| Compound | Symmetry | Case | Method | Remark | Result | measured |
|---|---|---|---|---|---|---|
| Al$_{3}$PAsSb (010) surface | Imm2, orthorhombic | 6.2 Å thick layer | HSE06 | - | electron affinity (EA) 4.9 eV | - |
| ordered Si$_{0.5}$Ge$_{0.5}$ | P1, triclinic | - | HSE06 | doubtful: the gap is so narrow that the bands may be crossed or inverted | calculated E$_{g}$ 0.1 eV | Si0.5Ge0.5 (alloy, amorphous): optical gap 1.43 eV (film, hydrogenated a-Si,Ge:H, about 50 at.% Ge, magnetron sputtered, Tauc plot) |
| Ge3Sb2Se3Te3 | Cm | - | LDA | - | orientationally averaged effective hole mass (harmonic average) 0.269 m_0 | - |
| MnPS3 | C2/m | sheet, 1 layer | r²SCAN+rVV10 | not the ground state | largest atomic spin magnetic moment 4.388 μ_B | - |
| Pt$_{3}$Ni$_{5}$Si$_{8}$ | Pm, monoclinic | - | PET-OMat-S (machine-learned potential) | - | incompressibility 169 GPa | - |
| ordered CdSe$_{0.5}$Te$_{0.5}$ (11$\bar{2}$0) surface | P3m1, trigonal | 8.9 Å thick layer | LDA | doubtful: it includes the strain energy of another functional's geometry | surface energy 0.4 J/m² | - |
| NbWS$_{3}$Se | P3m1, trigonal | - | PBE+D3(BJ) | - | incompressibility 60 GPa | - |
| ordered Hf$_{0.5}$Zr$_{0.5}$O$_{2}$ | P2$_{1}$, monoclinic | point defect N$_{\mathrm{O}}$ (site 2 of 4), 6.25% N doping | PBEsol | - | net magnetic moment of the simulation cell (spin only) 1 μ_B | - |
| titanium(IV) selenide (TiSe$_{2}$) | - | point defect Zr$_{\mathrm{Ti}}$ in a sheet, 1/12 substitution | PBE | - | electron affinity (EA) 5.3 eV | - |
| ScInN2 | R-3m | (10-10) surface, 4.7 Å film | SCAN | doubtful: it includes the strain energy of another functional's geometry | surface energy 2.7 J/m² | - |
| Sb3Ga3Se6Te2S | - | sheet | PBE | doubtful: the gap is so narrow that the bands may be inverted | electron effective mass 0.30 m_0 | - |
| lithium indium disulfide (LiInS$_{2}$) | R3m, rhombohedral | - | MACE-MPA-0 (machine-learned potential) | - | E$_{f}$ -0.9 eV atom⁻¹ | - |
| C15 TaCo2 | Fd-3m | Zr substituting for Ta, 1 in 8 | LDA | - | DOS within ~0.4 eV of E$_{F}$ 1.452 states/eV per atom; largest atomic spin magnetic moment 0.004 μ_B | - |
| gallium(III) phosphate (GaPO$_{4}$) | I$\bar{4}$, tetragonal | (100) slab, 7.4 Å thick layer | HSE06 | - | calculated E$_{g}$ 5.0 eV | bulk GaPO4 (P3121): band gap 7.1 eV |
| Bi$_{2}$Sb$_{2}$Se$_{3}$Te$_{3}$ | Pm, monoclinic | 2D form, 1-layer-thick film | HSE06+D3(BJ) | - | calculated minimum vertical band gap 1.146 eV | - |
| Ta$_{4}$W$_{2}$CN$_{5}$ | Pm, monoclinic | - | PET-OMat-S (machine-learned potential) | - | incompressibility 320 GPa | - |
| trinickel silicide (Ni$_{3}$Si) | P4/mmm, tetragonal | neutral point defect V$_{\mathrm{Ni}}$ (site 1 of 2), +2% biaxial (001) strain, 32-atom supercell, Si-rich conditions | PBEsol | - | formation energy 1.1 eV | - |
| InGaN2 | Cm | Fe substituting for Ga (site 1 of 3), 1 in 9 | PBE | doubtful | energy of substitution 1.7 eV | - |
| MgZn2Te3 | - | (100) film, about 11 Å thick ({110} on the underlying cubic axes), with Se for the outermost Te | HSE06 | - | VBM depth below vacuum 6.0 eV | - |
| AuAg$_{3}$ (11$\bar{2}$0) surface | R$\bar{3}$m, rhombohedral | 7.2 Å thick layer | PBEsol | - | work function Φ 4.4 eV | - |
| WTiSi$_{2}$ | Imm2, orthorhombic | neutral point defect O$_{\mathrm{i}}$, 32-atom supercell | PBE | - | DOS within ~0.4 eV of E$_{F}$ 0.495 states/eV per atom | - |
| Ag$_{2}$CuSn | Pmm2, orthorhombic | point defect Au$_{\mathrm{Cu}}$, 12.5% Au doping | r2SCAN | - | a-axis lattice constant 4.655 Å; lattice parameter b 5.965 Å; c 5.045 Å; mean dopant-site bond length (CN = 12) 2.959 Å; ΔV$_{atom}$/V$_{atom}$ 1.104 % | - |
| rock-salt aluminium nitride | - | - | SevenNet-l3i5 (machine-learned potential) | - | cell volume per atom 8 Å^3/atom | AlN (P63mc): volume 10.43 Å³/atom (diffraction) |
| CsBaI$_{3}$ (001) surface | Pnma, orthorhombic | 10.1 Å thick layer | PBEsol+D3(BJ) | - | electron affinity (EA) 1.9 eV | - |